Computed values

compound & symmetry & system & functional & remark & result & experimental value \\
\hline
tantalum tungsten germanide Ta2WGe2 & #127 & (001) biaxial strain, ε_∥ = +3%, ε_⊥ = 0 & LDA & - & density of states within about 0.2 eV of the Fermi energy 0.599 states/eV per atom; E_strain 43.05 meV per atom; average in-plane stress (tensile positive) 13.62 GPa & - \\
Heusler TiNi2Al & - & ε_biax = -0.8% in the (001) plane & LAK & - & density of states within about 0.2 eV of the Fermi energy 0.825 states/eV per atom; Fermi velocity averaged over the Fermi surface 3.042 10⁵ m/s; E_strain 0.804 meV per atom; average in-plane stress (tensile positive) -1.374 GPa & - \\
intermetallic Ta9Ir & #12 & +2% uniaxial deformation along [010], cell otherwise fixed & N12 & - & density of states within about 0.2 eV of the Fermi energy 0.925 states/eV per atom & - \\
intermetallic Pt2Cu3Ga2 & #160 & ε_[0001] = +3%, uniaxial & r2SCAN & - & density of states within about 0.2 eV of the Fermi energy 0.387 states/eV per atom; E_strain 7.334 meV per atom; σ (uniaxial, tension positive) 5.545 GPa & - \\
calcium manganese phosphide CaMn2P2 & #139 & - & PBEsol & - & density of states within about 0.2 eV of the Fermi energy 0.718 states/eV per atom; electron spin polarization in an energy window around E_F -39.18 %; maximum site-projected spin moment 1.063 μB; MAE (positive for easy axis) 0.050 meV per atom; volumetric magnetocrystalline anisotropy K_mc (positive for easy axis, negative for easy plane) 0.555 MJ/m³; μ_orb of the most magnetic element 0.011 μB & CaMn2P2 (P-3m1): ordered moment 4.2 μB (for Mn, give or take 0.5, at a low temperature, by neutron diffraction, on a single crystal) \\
hafnium tin oxide Hf2SnO & #43 & at a pressure of 6 GPa & PBEsol & - & density of states within about 0.2 eV of the Fermi energy 0.271 states/eV per atom & - \\
intermetallic YCo2Ga2 & #139 & - & r2SCAN & - & density of states within about 0.2 eV of the Fermi energy 0.494 states/eV per atom & - \\
HfPt2Se5Te & #156 & - & r2SCAN+rVV10 & - & density of states within about 0.2 eV of the Fermi energy 0.105 states/eV per atom; G_H 26.57 GPa; VRH Young's modulus 65.09 GPa; single-crystal elastic constant C11 141.6 GPa; single-crystal elastic constant C12 38.20 GPa; single-crystal elastic constant C13 20.67 GPa & - \\
intermetallic Cu2Al3 & #164 & ε_biax = +0.8% in the (10-10) plane & PBEsol+D3 & - & density of states within about 0.2 eV of the Fermi energy 0.266 states/eV per atom & - \\
Fe7Pt & Pmmm & - & OFR2 & - & density of states within about 0.2 eV of the Fermi energy 0.557 states/eV per atom; electron spin polarization in an energy window around E_F -40.31 %; maximum site-projected spin moment 2.864 μB & - \\
iron nickel aluminum boride Fe2NiAl2B2 & #65 & - & PBEsol & - & density of states within about 0.2 eV of the Fermi energy 0.497 states/eV per atom; electron spin polarization in an energy window around E_F -9.67 %; maximum site-projected spin moment 0.956 μB & - \\
Sc2Pd2Pb & P4/mbm & +3% biaxial strain in the (110) plane, other dimensions held & HSE06 & - & density of states within about 0.2 eV of the Fermi energy 0.407 states/eV per atom; E_strain 22.52 meV per atom; average in-plane stress (tensile positive) 5.652 GPa & - \\
AgPd4Sn & F-43m & - & LDA & - & density of states within about 0.2 eV of the Fermi energy 0.587 states/eV per atom & - \\
BaGaGeF & #129 & - & PBEsol & doubtful & density of states within about 0.2 eV of the Fermi energy 0.105 states/eV per atom & - \\
Pt2ZrS3Te3 & #156 & same cell size and shape as Hf2ZrS3Te3 & SCAN & - & density of states within about 0.2 eV of the Fermi energy 0.366 states/eV per atom & - \\
Co4Al2Si3Ge & #8 & at a pressure of 10 GPa & r2SCAN & - & density of states within about 0.2 eV of the Fermi energy 0.272 states/eV per atom & - \\